According to DFT-r2SCAN, orthorhombic calcium zinc tin nitride CaZnSnN2 in Pnma has a calculated bandgap energy of 0.46 eV.
At the DFT-r2SCAN level, rhombohedral mercury titanium nitride Hg2Ti4N3 in R-3m shows a shear elastic modulus of 83.5 GPa and a Young's modulus of elasticity of 215 GPa.
According to DFT-r2SCAN, orthorhombic scandium titanium nitride ScTi3N5 in Cmcm has a density ρ of 4.70 g/cm^3, a decomposition energy (negative if stable) of 32 meV atom⁻¹, an E_coh per atom of 6.45 eV atom⁻¹ and a density of states at the Fermi level of 0.01 per eV per atom.
According to DFT-r2SCAN, triclinic KP3I4 in P-1 has a volume of 38.1 Å³/atom.
According to r2SCAN+rVV10, a (001) slab of tetragonal Zr-Nb-Fe compound Zr3NbFe8 in P-4m2 has an E_vac − EF of 3.74 eV.
According to r2SCAN+rVV10, trigonal RuPoBr6 in P-31c has a volume of 30.8 Å³/atom.
At the DFT-r2SCAN level, orthorhombic calcium scandium oxide Ca2Sc2O5 in Cmcm shows a formation energy of -3.55 eV atom⁻¹.
When LiReO4 (P-1) is measured, the volume is 14.47 Å³/atom (diffraction). At the DFT-r2SCAN level, triclinic lithium rhenium oxide LiReO4 in P1 shows a volume of 16.7 Å³/atom.
At the r2SCAN+U level, tetragonal barium copper oxide BaCu2O3 in I4_1/amd shows a largest atomic magnetic moment of 0.61 Bohr magnetons, a magnetization of 0.00 T and a min(E_non-FM) − EFM of -34.6 meV per magnetic atom.
According to DFT-HSE06, Sr5GeAs2 in Pnma has a formation energy of -0.99 eV atom⁻¹.
At the r2SCAN+U+rVV10 level, monoclinic cobalt tin niobium oxide CoSnNbO6 in P2 shows a calculated smallest direct gap of 1.35 eV.
At the DFT-r2SCAN level, Lu3O4 in C2/c shows a volume of 14.8 Å³/atom.